At the GGA-PBEsol level, Mn1 Ru2 Sc2 Sn1 (space group No. 164) shows a c13 of 95.00 GPa, a c33 of 238.0 GPa, a c44 of 70.08 GPa, a largest on-site spin moment of 3.010 Bohr magnetons, a Hill-averaged Poisson ratio of 0.290 and a polycrystalline longitudinal sound velocity of 5.499 km s⁻¹.
According to PBE0, tetragonal BaPbO3 (space group I4/mcm) (-2% biaxial strain in the (100) plane) has a computed E_gap of 1.11 eV.
At the PET-MAD-S 1.6 (machine-learned potential) level, Al1 In1 Zn1 Zr1 (space group No. 47) shows a softest optical mode frequency at q = 0 (negative if unstable) of 118.7 1/cm.
According to rSCAN, CuAgZnSnS4 (space group I-4) (remark: doubtful: it includes the strain energy of another functional's geometry) has an E_form of -0.54 eV per atom.
At the HSE06 hybrid DFT level, Ba2CdH6 (space group Fm-3m) shows a softest optical mode frequency at q = 0 (negative if unstable) of 90.84 1/cm.
According to RS-DDH, Hg1 O6 V2 (space group No. 12) has a computed E_gap of 4.25 eV.
According to HSE06 hybrid DFT, half-Heusler TiIrAs (space group F-43m) has a computed smallest direct gap of 1.708 eV and a hole effective mass (harmonic mean over directions) of 0.422 m₀.
At the r2SCAN meta-GGA level, chalcopyrite ZnGeP2 (ε_biax = +1% in the (110) plane) shows a computed E_gap of 1.45 eV. Measurements on unstrained ZnGeP2 (I-42d) find a band gap of 2.05 eV (experimental pseudodirect gap quoted from Landolt-Börnstein).
At the GGA-PBEsol level, Mo1 N6 Ti4 Zr1 (space group No. 156) shows a c33 of 486.5 GPa, a c44 of 216.2 GPa, a Hill-averaged Poisson ratio of 0.257, a polycrystalline longitudinal sound velocity of 9.035 km s⁻¹, a shear sound speed (polycrystalline) of 5.165 km s⁻¹ and an elastic-constant Debye temperature T_D of 798.9 K.
According to rVV10, H3 Nb2 S6 Ta1 (space group No. 8) (with the lattice vectors of TaNb2Se6H3) has a softest optical mode frequency at q = 0 (negative if unstable) of 129.3 1/cm.
According to PET-OMAD-S (machine-learned potential), C1 N1 Nb1 Ti1 (space group No. 123) has an E_form of -1.24 eV per atom.
At the r2SCAN meta-GGA level, Na2CaSnSTe3 (space group Cm) (+3% biaxial strain in the (100) plane) shows a volume per atom of 38.4 Å³/atom.
At the DD-PBE0 level, wurtzite ZnO (space group P63mc) (-1% biaxial strain in the (10-10) plane) shows a computed E_gap of 2.95 eV. Measurements on unstrained ZnO (P63mc) find a band gap of 3.37 eV (300 K).
At the HISS level, Mg2RuInGa2 (space group C2/m) shows a bulk elastic modulus of 94 GPa.
According to r2SCAN meta-GGA, Hf1 Se4 Sn1 (space group No. 65) has a volume per atom of 26.7 Å³/atom.
At the GGA-PBEsol level, Nb1 P1 Sn1 W1 (space group No. 44) shows a Hill-averaged Poisson ratio of 0.324, a polycrystalline longitudinal sound velocity of 5.124 km s⁻¹, a shear sound speed (polycrystalline) of 2.613 km s⁻¹ and an elastic-constant Debye temperature T_D of 336.3 K.
According to HISS, Ag2 Ga2 Se1 Te3 (space group No. 5) has an average electron effective mass of 0.12 m₀.
According to HISS, Mg2CdSn2Te5 (space group R3m) (on the lattice of Mg2CdZn2Te5) has a computed smallest direct gap of 1.062 eV.
According to rev-vdW-DF2, Au1 Cu1 Zr2 (space group No. 65) (remark: doubtful: it includes the strain energy of another functional's geometry) has an E_form of -0.32 eV per atom.
According to SevenNet-0 (machine-learned potential), SrBi2ZrO6 (space group R3) (remark: without LO-TO splitting) has a highest phonon wavenumber at q = 0 (without LO–TO splitting) of 585 1/cm.
According to HSE06 hybrid DFT, Hf1 Ir1 Mn1 Ti1 (space group No. 99) has a bulk elastic modulus of 214 GPa.
According to r2SCAN meta-GGA, Cu2 Hg1 S1 Se1 Sn1 Te2 (space group No. 8) has a computed E_gap of 0.00 eV.
According to rMS-RPBEl, hexagonal GaTe (space group P63/mmc) (+5.4% shear strain between [11-20] and [1-100]) has a computed E_gap of 0.25 eV. Measurements on GaTe (P63/mmc) find a smallest direct gap of 1.45 eV (film, optical transmission).
At the r2SCAN meta-GGA level, β-ZrMo2O8 (uniaxial strain ∥ [001]: -2.25%) shows an a-axis lattice constant of 11.47 angstrom, a b of 7.934 angstrom, a unit-cell edge length c of 7.312 angstrom, a D_calc of 4.803 g/cm3, a mean nearest-neighbour (NN) spacing of 1.829 angstrom and a min. Zr–1NN distance of 2.142 angstrom. In experiments on ZrMo2O8 (C2/c), a = 11.424, b = 7.93, c = 7.461 Å (single crystal, 293 K, single-crystal X-ray diffraction, on the paper's own axes). In experiments on unstrained ZrMo2O8 (monoclinic, C2/c), the density is 4.771 g/cm³ (powder, X-ray density, X-ray diffraction).